Simulation summary

At the DFT-HSE06 level, TbS3H3 (P63/m, hexagonal) shows a density of 3.84 g/cm³ and an energy above competing phases of 23 meV/atom.

At the DFT-r2SCAN level, AlGa2Co6Ta3 (Immm, orthorhombic) shows a mean energy of a set of vacancies of 1.81 eV.

According to DFT-HSE06, Ti3Pb7O7I12 (P-3, trigonal) has a theoretical band gap of 3.15 eV.

According to DFT-r2SCAN, AlW2C (P-6m2, hexagonal) has a density of 12.90 g/cm³, a cohesive energy of 6.77 eV/atom and a states at Fermi level of 0.636 per eV per atom.

According to the study of doping limits (r²SCAN, against HSE06's band edges), Ge2Si17 (Imma, orthorhombic) has a n-type doping limit below the conduction-band bottom of -1.10 eV and a p-type doping limit above the valence-band top of -1.80 eV.

At the the study of adsorption in HSE06 (starting from r²SCAN's structures) level, the (102) surface of AgZn2AlS4 (I-42m) (slab: large) shows an adsorption energy of CO by HSE06 of -0.50 eV.

At the DFT-r2SCAN level, the (001) facet of AuNb3 (P4/mmm, tetragonal) (remark: on the Nb side of (001), with the saddle 0.46 eV below the gas) shows a barrier to splitting gaseous H2O in r2SCAN of 0.00 eV.

At the DFT-HSE06 level, Be2Cd2TeSe3 (C2, monoclinic) shows a theoretical least direct gap of 2.47 eV.

At the DFT-HSE06 level, YLaO3 (Cm, monoclinic) shows a theoretical least direct gap of 5.33 eV, a theoretical band gap with spin-orbit coupling of 5.08 eV, a density of 6.00 g/cm³ and an energy above competing phases of 52 meV/atom.

According to HSE06, as a correction to r²SCAN+rVV10, the (0001) facet of W2Ga3S7 (P-6, hexagonal) (against: water) has an ionisation energy by HSE06 of 5.70 eV and an electron affinity by HSE06 of 3.71 eV.

At the r²SCAN+rVV10 level, Cs2S4O13 (C2/c, monoclinic) shows a magnetic moment of 0.00 μB per atom.

According to r²SCAN+rVV10, the (21-30) facet of AlCaSbTe (P63mc, hexagonal) has a surface energy of 0.55 J/m².

According to DFT-r2SCAN, Sn12Au11ReMg6Sc6 (Pm, monoclinic) has a shear modulus of 35 GPa and a Young's modulus of 94 GPa.

At the DFT-r2SCAN level, the (0001) facet of Ti4Cu3Te8 (P-3m1, trigonal) (slab: large) shows an adsorption energy of H2O by r2SCAN of -0.67 eV, an adsorption energy of NH3 by r2SCAN of -1.10 eV and an adsorption energy of H2O less that of NH3 by r2SCAN of 0.43 eV.

At the DFT-r2SCAN level, ZnRh2W (Fm-3m, cubic) (remark: the magnetic order is undecided) shows a largest atomic moment of 0.32 μB, a magnetisation of 0.21 T, a size of the spin polarisation at Fermi level of 24 % and a lead of parallel spins over the best other order of 1 meV per magnetic atom.

According to DFT-r2SCAN, MoWMg2N4 (Pbcm, orthorhombic) has a density of 8.25 g/cm³, an energy above competing phases of -4 meV/atom and a cohesive energy of 5.60 eV/atom.

At the DFT-r2SCAN level, PtBaAs2 (Cmcm, orthorhombic) shows a bulk modulus of 79 GPa.

At the DFT-r2SCAN level, ZrCdO3 (R-3, rhombohedral) shows a density of 6.29 g/cm³, an energy above competing phases of 35 meV/atom and a cohesive energy of 5.77 eV/atom.

At the r²SCAN+rVV10 level, Sc2LiNaTe4 (P-3m1, trigonal) shows a magnetic moment of 0.00 μB per atom.

At the the study of a defect (r²SCAN, along one configuration coordinate) level, a phosphorus dopant on a sulfur site in Be2CdMgS4 (P21, monoclinic) shows a room-temperature width of the acceptor's emission band of 0.41 eV and a defect's Huang-Rhys factor of 10.9.

According to DFT-r2SCAN, GaFePd2 (I4/mmm, tetragonal) has a density of 9.94 g/cm³, an energy above competing phases of 112 meV/atom, a cohesive energy of 4.30 eV/atom and a states at Fermi level of 0.52 per eV per atom.

According to HSE06 with spin-orbit coupling, BiBO3 (P213, cubic) has a theoretical band gap of 3.95 eV.

At the DFT-r2SCAN level, the (131) facet of Au3LaBa (Cmcm, orthorhombic) shows a work function of 2.81 eV.

At the DFT-r2SCAN level, LiTiSiN3 (Cc) shows a density of 3.17 g/cm³, an energy above competing phases of 107 meV/atom and a cohesive energy of 5.58 eV/atom.

According to DFT-r2SCAN, CoFe3MnAs4 (Cm, monoclinic) has a density of 6.91 g/cm³, an energy above competing phases of 119 meV/atom, a cohesive energy of 3.83 eV/atom and a states at Fermi level of 0.39 per eV per atom.

At the DFT-r2SCAN level, GaVO4 (C2221) shows a theoretical band gap of 3.62 eV.

According to a learned potential, on a structure that the potential relaxed and DFT didn't, Be2TiN2 (P-3m1) has a volume by a learned potential, on a structure that it relaxed and DFT didn't of 7.53 Å³ per atom, a formation energy by a learned potential, on a structure that it relaxed and DFT didn't of -1.195 eV per atom and an energy above rivals by a learned potential, on a structure that it relaxed and DFT didn't of 153 meV per atom.

At the DFT-r2SCAN level, Ru3Ge (P63/mmc, hexagonal) shows a largest atomic moment of 0.66 μB, a magnetisation of 0.44 T, a size of the spin polarisation at Fermi level of 30 % and a lead of parallel spins over the best other order of 27 meV per magnetic atom.

According to DFT-r2SCAN, Al6Mg4O12S (I-43m, cubic) has a formation energy of -3.07 eV per atom.

At the DFT-HSE06 level, GaAl3N4 (P63mc) shows a theoretical band gap of 4.80 eV. As measured, Al0.75Ga0.25N (alloy, wurtzite, P63mc) has a band gap of 5.25 eV (film, 300 K, deep-UV photoluminescence).

At the DFT-r2SCAN level, Mg7CaB16 (P6/mmm, hexagonal) shows a bulk modulus of 148 GPa.

According to rev-vdW-DF2, BeS (Pnma, orthorhombic) has a volume of 15.4 Å³ per atom.